DFT results

Crystal & Space group & Case & Functional & Remark & Result & measured \\
\hline
Cd2SeTe & Pmn21 & (100) surface, 6.7 Å film & PBE0@PBE & - & E_vac − E_VBM 6.5 eV & - \\
CaCdCl4 & C2/m & sheet, 2 layers & r2SCAN+D3(BJ) & - & CBM depth below vacuum 3.8 eV & - \\
hexagonal MnNiGe & - & - & AM05 & - & DOS near EF (about ±0.4 eV) 0.719 states/eV per atom; spin polarisation near the Fermi level -18.83 %; maximum atom-resolved spin moment 2.744 μB & - \\
HfTiO4 & #12 & - & PBEsol & - & average volume per atom 13 Å³ per atom & - \\
delta-MoN & #186 & neutral Mo vacancy (site 1 of 2), 32 atoms per supercell & r2SCAN & - & DOS near EF (about ±0.4 eV) 0.372 states/eV per atom & - \\
Sc3Ga5BAl3N12 & #157 & - & PBEsol & - & longitudinal wave velocity of the polycrystalline aggregate 7.750 km/s; shear sound speed (polycrystalline) 3.890 km/s; Debye temperature derived from elastic moduli 579.2 K & - \\
Cd3CoSe4 & #38 & - & PBE & - & D_calc 5.357 g/cc; avg. NN distance rNN 2.547 Å; length of lattice vector a 4.267 Å; lattice parameter b 8.553 Å; lattice constant c 12.10 Å; mean Se–neighbor distance (4 nearest neighbors) 2.621 Å & - \\
GeSi2N4 & #11 & neutral N vacancy (site 2 of 4), 28 atoms per supercell & HSE06 & - & theoretical maximum gap around the Fermi energy 2.320 eV; theoretical gap between the highest occupied and lowest unoccupied levels 0.000 eV & - \\
Sn2GeSi & #156 & - & rSCAN & doubtful: it includes the strain energy of another functional's geometry & formation energy per atom 0.1 eV per atom & - \\
HfSn2N4 & #11 & - & PBEsol & doubtful & harmonic average of the effective mass of holes over crystal directions 1.634 m0 & - \\
HfO2 & #137 & - & PBEsol & doubtful: it includes the strain energy of another functional's geometry & formation energy per atom -3.6 eV per atom & HfO2 (monoclinic, P21/c): formation enthalpy -1113 kJ/mol (298 K) \\
CaMnSi & #129 & (100) face, film 5.8 angstroms in thickness & LDA & - & DOS near EF (about ±0.2 eV) 0.904 states/eV per atom; spin polarisation near the Fermi level 8.46 %; maximum atom-resolved spin moment 1.887 μB & - \\
TaNbC2 & #187 & (11-20) face, film 7.4 angstroms in thickness & PBEsol & - & avg. NN distance rNN 2.072 Å; height difference between the highest and lowest nuclei in the film 5.977 Å; minimum nearest-neighbour distance 2.013 Å & - \\
Al5P4As & #160 & (11-20) face, film 3.9 angstroms in thickness & LDA & - & E_vac − E_VBM 6.3 eV & - \\
rock-salt PbSe & - & - & LDA & - & theoretical maximum gap around the Fermi energy 0.341 eV; theoretical gap between the highest occupied and lowest unoccupied levels 0.341 eV & band gap 0.27 eV (powder, diffuse reflectance) \\
Al3BN4 & #111 & neutral interstitial H, biaxially strained by +2.4% in the (001) plane, cell of 32 atoms & PW91 & - & total spin moment per cell 0.969 μB; maximum atom-resolved spin moment 0.250 μB & - \\
Ga3AlO6 & #146 & neutral Ga-on-Al antisite, 40 atoms per supercell & PBE & - & average outward breathing displacement of the defect's nearest neighbours 0.059 Å; maximum host-atom displacement 0.073 Å & - \\
Ba2HfO4 & I4/mmm & (001) surface, 6.8 Å film & LDA & doubtful & theoretical band gap 3.1 eV & - \\
PdNiGeSi & Pmn21 & (100) surface, 6.7 Å film & PET-OMat-S (machine-learned potential) & - & specific surface energy 1.2 J m⁻² & - \\
InGaAlSb3 & Imm2 & (100) surface, 4.4 Å film & PBEsol+D3 & doubtful: it includes the strain energy of another functional's geometry & specific surface energy 0.6 J m⁻² & - \\
rhombohedral SbI3 & R-3 & - & r2SCAN+D3(BJ) & - & length of lattice vector a 7.447 Å; lattice constant c 20.81 Å; D_calc 5.009 g/cc; avg. NN distance rNN 3.001 Å; average layer spacing d_avg 6.938 Å & a = 7.466 Å (BiI3 type), density 4.917 g/cm³ (hexagonal, 290 K) \\
AgPS3 & C2/m & - & PBEsol & - & average volume per atom 21 Å³ per atom & volume 21.13 Å³/atom (diffraction) \\
Mg2AsCl & #160 & (11-20) face, film 6.5 angstroms in thickness & PBE+D3 & - & CBM depth below vacuum 4.0 eV & - \\
chalcopyrite CuInSe2 & - & (110) face, film 4.1 angstroms in thickness & r2SCAN & - & E_vac − E_VBM 5.5 eV & CuInSe2 (I-42d): ionisation energy 5.65 eV (single crystal, (011) face, photoelectron spectroscopy) \\